Crystal, Space group, Theory, Calculated bandgap [eV], expt.
GdAg₈Hg₁₅ZnB₇Se₃₂, P2, r²SCAN+rVV10, 0.36, -
BaTeSe₃, Pnma, HSE06, 0.00, -
VO₂, Imma, r²SCAN+U, 0.00, VO2 (P21/c): band gap = 0.6 eV (298 K)
CaY15NiIn15O48, P1, HSE06, 2.75, -
NaYMgGe₂Se₆, P312, r²SCAN+rVV10, 2.10, -
half-Heusler YPtSb, -, HSE06, 0.79, band gap = 0.16 eV (high-temperature resistivity)
H₄Si₃O₄, I4̄2d, HSE06, 7.05, -
Be₂SnSiAs₄, P222₁, r²SCAN+rVV10, 1.01, -
PdTeSe, P3m1, r²SCAN+rVV10, 0.00, -
Sb₂O(SO₄)(TeO₃), P1̄, HSE06, 4.67, -
Li₂ZnSnS₄, Pmn2₁, HSE06, 3.03, "Li2ZnSnS4 (Pc): band gap = 2.87 eV (powder, diffuse reflectance)"
Mg₅Sn₂Se₃I₈, P3̄m1, G0W0 with spin-orbit coupling, 1.37, -
InAsTe₃, P2₁/m, r²SCAN+rVV10, 0.00, -
EuCu₁₁SiO₄(PO₄)₃, Cm, HSE06, 1.15, -
Rb2Ge2S5, C2/c, HSE06, 3.58, -
Ir9HgSn8Sb2, P-3m1, r2SCAN, 0.00, -